crystal & symmetry & case & functional & remark & result & lab value \\
\hline
GeSi$_2$O$_6$ & C222 & +3% equibiaxial strain in (001) & GGA-PBEsol & doubtful: the differences between the cells may be largely numerical noise or rounding & electron effective mass 0.53 mₑ & - \\
WReS$_3$Te & P3m1 & - & LDA & - & density of states within about 0.2 eV of the Fermi energy 0.346 states/eV per atom & - \\
InP (indium(III) phosphide) & - & - & HSE06 & - & theoretical direct band gap 1.212 eV & band gap = 1.35 eV (300 K) \\
Zr2SnPtS8 & - & sheet, on the lattice of Zr2SnPtSe8 & HSE06 & - & theoretical bandgap 1.76 eV & - \\
Sn2PtS5Se & P3m1 & - & PET-OMat-S+D3(BJ) (machine-learned potential) & - & lowest optical phonon frequency at Γ (imaginary shown as negative) 26.88 cm^-1 & - \\
w-BN & P63mc & +1% biaxial strain in the (0001) plane & GFN1-xTB (tight binding) & - & strain energy per atom 3.821 meV/atom; mean in-plane stress σ$_∥$ (positive = tensile) 10.16 GPa & - \\
GaSb$_2$BBi$_4$ & P3m1 & - & SCAN & - & density of states within about 0.2 eV of the Fermi energy 0.289 states/eV per atom & - \\
LiAgCl2 & R-3m & - & GGA-PBE & doubtful: it includes the strain energy of another functional's geometry & enthalpy of formation -1.11 eV/atom & - \\
omega-tantalum metal & - & - & PW91 & - & density of states within about 0.2 eV of the Fermi energy 1.054 states/eV per atom; average v$_F$ 4.455 10⁵ m/s & - \\
YAgOTe & P3m1 & - & MACE-MPA-0 (machine-learned potential) & doubtful: it relaxed to a cell whose proportions differ from the given one's by over 8% & single-crystal elastic constant C44 8.37 GPa; polycrystalline Poisson's ratio ν (Hill average) 0.415; polycrystalline longitudinal sound velocity 3.402 km/s; v$_t$ (polycrystal) 1.299 km/s; elastic Debye temperature θ$_D$ 153.2 K & - \\
HgZn$_5$S$_6$ & P3m1 & - & MACE-MPA-0+D3(BJ) (machine-learned potential) & - & lowest optical phonon frequency at Γ (imaginary shown as negative) 26.76 cm^-1 & - \\
Y$_6$ScInN$_8$ & C2/m & - & GGA-PBE & - & enthalpy of formation -1.48 eV/atom & - \\
Ba$_3$ZrTi$_2$O$_9$ & Pmm2 & +2.4% equibiaxial strain in (001) & LDA & doubtful & orientationally averaged effective hole mass (harmonic average) 1.248 mₑ & - \\
HfGeZrTiO$_8$ & I-4 & - & r²SCAN & - & cell parameter a 4.910 Å; unit cell dimension c 10.47 Å; crystal density 6.816 g/cm3; mean nearest-neighbour (NN) spacing 1.867 Å; shortest Ti–neighbor distance in the first coordination shell 1.856 Å; longest Ti–neighbour distance in the first coordination sphere 1.856 Å & - \\
MgS (magnesium sulphide) & P6$_3$mc & - & PET-MAD-S 1.6+D3(BJ) (machine-learned potential) & - & average volume per atom 22.4 Å³/atom & MgS (Fm-3m): volume = 17.61 Å³/atom (diffraction) \\
CeMo$_2$CSi$_2$ & P4/mmm & +1.5% equibiaxial strain in (110) & PW91 & - & theoretical bandgap 0.00 eV & unstrained CeMo2CSi2 (P4/mmm): band gap = 0 eV (a metal, no gap) \\
VWCN & Pmm2 & - & LDA & doubtful: it includes the strain energy of another functional's geometry & enthalpy of formation -0.83 eV/atom & - \\
Sc$_2$ZnPb & P4/mmm & +1.5% [100] uniaxial strain & TPSS & - & density of states within about 0.2 eV of the Fermi energy 0.637 states/eV per atom; average v$_F$ 3.168 10⁵ m/s & - \\
pyrochlore La2Ti2O7 & Fd-3m & +0.5% uniaxial strain along [110] & HSE06 & - & theoretical direct band gap 4.299 eV & unstrained La2Ti2O7 (monoclinic perovskite, P21): band gap = 3.8 eV \\
SrAl$_2$ZrO$_6$ & R32 & - & GGA-PBE & - & electron effective mass 2.09 mₑ & - \\
SnSi4CGe4 & Imm2 & - & r²SCAN & - & enthalpy of formation 0.24 eV/atom & - \\
WSiC$_2$ & P6$_3$mc & - & r²SCAN & - & density of states within about 0.2 eV of the Fermi energy 0.319 states/eV per atom & - \\
yavapaiite-type BaMoP$_2$O$_8$ & - & -1% [001] uniaxial strain & LDA & doubtful & density of states within about 0.4 eV of the Fermi energy 0.256 states/eV per atom; degree of spin polarisation around E$_F$ 87.98 % & - \\
ordered Mg$_{0.75}$Zn$_{0.25}$O & R-3m & -1.5% equibiaxial strain in (10-10) & GGA-PBEsol & - & strain energy per atom 5.272 meV/atom & - \\
Si & Pm-3m & - & PW91+SOC & - & density of states within about 0.2 eV of the Fermi energy 0.432 states/eV per atom; average v$_F$ 12.97 10⁵ m/s & - \\
Be$_4$ReGa & F-43m & ε = +3% along [111], all other strain components zero & GGA-PBEsol & - & mean nearest-neighbour (NN) spacing 2.275 Å; shortest Re–neighbor distance in the first coordination shell 2.551 Å; longest Re–neighbour distance in the first coordination sphere 2.701 Å & - \\
TiMoN$_2$ & P-6m2 & - & PET-OMat-S (machine-learned potential) & - & average volume per atom 9.8 Å³/atom & - \\
Al$_2$CS & R3m & - & PET-OMAD-S (machine-learned potential) & - & average volume per atom 15.3 Å³/atom & - \\
CdNaAgSnSe4 & C2 & at 2 GPa & GGA-PBE & doubtful & orientationally averaged effective hole mass (harmonic average) 0.665 mₑ & - \\
AlGaSe$_2$Te & R3m & - & PBE+D3(BJ) & doubtful & unit cell dimension c 28.36 Å & - \\
NaHF$_2$ (sodium hydrogen fluoride) & R-3m & - & SevenNet-0 (machine-learned potential) & - & enthalpy of formation -2.25 eV/atom & formation enthalpy = -906 kJ/mol (298 K) \\
B2 RuAl & Pm-3m & - & r²SCAN+rVV10 & - & density of states within about 0.2 eV of the Fermi energy 0.753 states/eV per atom; average v$_F$ 5.844 10⁵ m/s; shear modulus (VRH average) 120.9 GPa; VRH Young's modulus 308.2 GPa; single-crystal elastic constant C11 356.8 GPa; single-crystal elastic constant C12 164.4 GPa & shear modulus = 106 GPa (polycrystal, experimental column of Table 8), Young's modulus = 267 GPa (B2) \\